With RS-DDH, we obtain for Ca₆HfO₈ (calcium hafnium oxide) (No. 225) a computed smallest direct gap of 6.979 eV.
Calculations on Ti₃Co₆Ni₂Pt intermetallic (No. 12) with EAM (force field) yield a volume of 12.8 Å³/atom.
With GFN1-xTB (tight binding), we obtain for AgBr3 (R-3m) a computed band gap of 1.34 eV.
With PBEsol, we obtain for CoB₂O₄ (cobalt metaborate) (No. 15) (remark: not the ground state) a volume of 7.6 Å³/atom.
With r2SCAN, we obtain for C1 N1 Nb2 Ta2 (No. 164) (keeping the Ta₂Mo₂CN lattice) a resistivity from phonons at 300 K (in the basal plane) of 18.41 μΩ cm, a resistivity from phonons at 300 K (along c) of 13.75 μΩ cm, an electron-phonon coupling constant λ of 0.439 and an electrons' mean free path at 300 K of 7.789 nm.
Calculations on HfPtAg2 (I4/mmm) with LDA yield a formation energy of -0.43 eV/atom.
Calculations on rock-salt ScSe (Fm-3m) (-2% biaxial strain in the (001) plane) with MACE-MPA-0 (machine-learned potential) yield a volume of 19.6 Å³/atom. Measurements on unstrained ScSe (Fm-3m) find a volume of 20.09 Å³/atom (diffraction).
Calculations on Cs₂BaCd₂Se₄ (cesium barium cadmium selenide) (No. 12) (under uniaxial strain of +3.6% in the [100] direction, other dimensions fixed) with HSE06 yield a computed band gap of 2.35 eV.